Computed values

At the optB86b-vdW level, magnesium oxide shows a longitudinal sound velocity of 9.57 km s⁻¹, a transverse sound velocity of 5.97 km s⁻¹ and a T_Debye of 924 K. When it is measured, the longitudinal speed of sound is 9.71 km/s (298 K), the transverse speed of sound is 6.039 km/s (rock salt, 293 K, Hill average of single-crystal constants, resonance) and the Debye temperature is 946 K (periclase, single crystal).

At the MS2 level, antifluorite magnesium plumbide shows a longitudinal sound velocity of 3.72 km s⁻¹, a transverse sound velocity of 2.18 km s⁻¹ and a T_Debye of 241 K. Experimentally, Mg2Pb (Fm-3m) has a Debye temperature of 244 K.

According to r²SCAN+D4, shandite-type Co₃Sn₂S₂ has a longitudinal sound velocity of 5.26 km s⁻¹, a transverse sound velocity of 2.98 km s⁻¹ and a T_Debye of 396 K.

At the AM05 level, K₄Si₂₃ in #223 shows a longitudinal sound velocity of 7.73 km s⁻¹, a transverse sound velocity of 4.61 km s⁻¹ and a T_Debye of 559 K. Measurements on it find a Debye temperature of 577 K (type-I clathrate).

At the PBEsol level, Ce₃Pd₃Bi₄ in #220 shows a longitudinal sound velocity of 3.60 km s⁻¹, a transverse sound velocity of 1.90 km s⁻¹ and a T_Debye of 219 K.

According to BEEF-vdW, rocksalt lead telluride has a longitudinal sound velocity of 2.95 km s⁻¹, a transverse sound velocity of 1.72 km s⁻¹ and a T_Debye of 164 K. Measurements on it find a longitudinal speed of sound of 2910 m/s (300 K, ultrasonic pulse-echo), a transverse speed of sound of 1610 m/s (rock-salt, ultrasonic) and a Debye temperature of 130 K (calorimetric, average over 20-260 K).

At the LAK level, cubic cadmium fluoride shows a longitudinal sound velocity of 5.17 km s⁻¹, a transverse sound velocity of 2.47 km s⁻¹ and a T_Debye of 344 K. When it is measured, the longitudinal speed of sound is 4.829 km/s (fluorite, 295 K, Hill average of single-crystal constants, ultrasonic pulse), the transverse speed of sound is 2.26 km/s (fluorite, 295 K, Hill average of single-crystal constants, ultrasonic pulse) and the Debye temperature is 328 K.

According to r2SCAN, LaFe4Sb12 in Im-3 has a longitudinal sound velocity of 4.46 km s⁻¹, a transverse sound velocity of 2.83 km s⁻¹ and a T_Debye of 325 K. As measured, it has a longitudinal speed of sound of 4.6 km/s (skutterudite, 298 K, 99% dense), a transverse speed of sound of 2.71 km/s (skutterudite, 298 K, 99% dense) and a Debye temperature of 314 K (polycrystal, calorimetric, relaxation calorimetry).

According to optB88-vdW, sodium chloride has a longitudinal sound velocity of 4.76 km s⁻¹, a transverse sound velocity of 2.77 km s⁻¹ and a T_Debye of 323 K. When NaCl (Fm-3m) is measured, the longitudinal speed of sound is 4.528 km/s (NaCl structure, polycrystal, derived from elastic constants and density, VRH average), the transverse speed of sound is 2.63 km/s (halite, isotropic polycrystal average) and the Debye temperature is 320 K (near absolute zero).

At the BEEF-vdW level, BaFe₂Se₃ in #62 shows a longitudinal sound velocity of 3.04 km s⁻¹, a transverse sound velocity of 1.68 km s⁻¹ and a T_Debye of 185 K. In the lab, it shows a Debye temperature of 205 K (orthorhombic, double chains of edge-sharing FeSe4 tetrahedra, single crystal, calorimetric, heat capacity).

According to r²SCAN+D3, monoclinic GaTe in C2/m has a longitudinal sound velocity of 2.82 km s⁻¹, a transverse sound velocity of 1.65 km s⁻¹ and a T_Debye of 164 K. When GaTe (C2/m) is measured, the Debye temperature is 158 K (monoclinic).

At the LDA level, monoclinic bismuth oxide shows a longitudinal sound velocity of 3.56 km s⁻¹, a transverse sound velocity of 1.89 km s⁻¹ and a T_Debye of 247 K. When Bi2O3 (P21/c) is measured, the Debye temperature is 316 K (α).

At the BEEF-vdW level, rutile SnO2 in P42/mnm shows a longitudinal sound velocity of 6.49 km s⁻¹, a transverse sound velocity of 3.57 km s⁻¹ and a T_Debye of 495 K. In the lab, it shows a longitudinal speed of sound of 6.95 km/s (cassiterite), a transverse speed of sound of 3.4 km/s (cassiterite) and a Debye temperature of 555 K (single crystal, from elastic constants, from ultrasonic elastic constants).

According to r²SCAN+D4, neodymium zirconate in #227 has a longitudinal sound velocity of 6.93 km s⁻¹, a transverse sound velocity of 3.88 km s⁻¹ and a T_Debye of 535 K. Experimentally, it has a Debye temperature of 514 K (pyrochlore, powder, calorimetric, heat capacity).

At the optB88-vdW level, antimonselite (antimony selenide) shows a longitudinal sound velocity of 2.68 km s⁻¹, a transverse sound velocity of 1.40 km s⁻¹ and a T_Debye of 146 K. As measured, it has a Debye temperature of 240 K (orthorhombic).

At the SCAN level, molybdenum shows a longitudinal sound velocity of 6.62 km s⁻¹, a transverse sound velocity of 3.54 km s⁻¹ and a T_Debye of 470 K. Experiment gives it a longitudinal speed of sound of 6.25 km/s (polycrystal, 295 K), a transverse speed of sound of 3350 m/s (298 K) and a Debye temperature of 450 K (bcc).

According to optB86b-vdW, cubic SrF2 in Fm-3m has a longitudinal sound velocity of 5.23 km s⁻¹, a transverse sound velocity of 2.83 km s⁻¹ and a T_Debye of 370 K. In experiments on it, the longitudinal speed of sound is 5.435 km/s (fluorite), the transverse speed of sound is 2.845 km/s (300 K, Hill average of single-crystal elastic constants) and the Debye temperature is 380 K.

At the BEEF-vdW level, CsOs₂O₆ in #227 shows a longitudinal sound velocity of 5.68 km s⁻¹, a transverse sound velocity of 3.33 km s⁻¹ and a T_Debye of 443 K. Experimentally, it has a Debye temperature of 232 K (β-pyrochlore).

According to vdW-DF3-opt2, PbTaSe₂ in #187 has a longitudinal sound velocity of 3.18 km s⁻¹, a transverse sound velocity of 1.53 km s⁻¹ and a T_Debye of 154 K. When it is measured, the Debye temperature is 144 K (single crystal, calorimetric, low-temperature heat capacity).

At the rVV10 level, β-iron selenide in #129 shows a longitudinal sound velocity of 3.06 km s⁻¹, a transverse sound velocity of 1.88 km s⁻¹ and a T_Debye of 218 K. Experimentally, it has a Debye temperature of 223 K (in the orthorhombic phase below about 90 K, from the low-temperature heat capacity, on a single crystal).

According to vdW-DF3-opt2, rhombohedral sulfur in #148 has a longitudinal sound velocity of 3.53 km s⁻¹, a transverse sound velocity of 2.13 km s⁻¹ and a T_Debye of 241 K. In the lab, S (α, orthorhombic, Fddd) shows a Debye temperature of 527 K (298 K).

According to optB88-vdW, PtTe in #166 has a longitudinal sound velocity of 2.91 km s⁻¹, a transverse sound velocity of 1.51 km s⁻¹ and a T_Debye of 170 K.

According to BEEF-vdW, herzenbergite (tin monosulfide) has a longitudinal sound velocity of 2.93 km s⁻¹, a transverse sound velocity of 1.75 km s⁻¹ and a T_Debye of 188 K. Experiment gives it a longitudinal speed of sound of 3715 m/s (ultrasonic pulse echo), a transverse speed of sound of 1701 m/s (ultrasonic pulse echo) and a Debye temperature of 190 K (effective lattice temperature seen by Sn, high-temperature region, 119Sn Mössbauer recoil-free fraction).

At the rVV10 level, cubic vanadium nitride shows a longitudinal sound velocity of 8.79 km s⁻¹, a transverse sound velocity of 4.85 km s⁻¹ and a T_Debye of 771 K. Measurements on it find a Debye temperature of 527 K (NaCl type, 298 K, diffraction, X-ray Debye-Waller factors).